| compound | symmetry | theory | computed min. direct gap [eV] | experimental value |
|---|---|---|---|---|
| Ba3Zr2S7 | P42/mnm | r2SCAN-L | 1.14 | band gap = 1.28 eV (single crystal, 295 K, photoluminescence peak) |